First-principles data

PBEsol run on FePt5 [P-62m] finished: volume = 14.7 Å³ per atom
SOGGA run on Ta4Pt [P-1] finished: volume = 17.0 Å³ per atom
r²SCAN run on AlIn5Ga6O18 [P1] finished: volume = 15.3 Å³ per atom
PBEsol run on rock-salt sodium bromide finished: volume = 26.1 Å³ per atom [observed: volume 26.65 Å³/atom (305 K, diffraction)]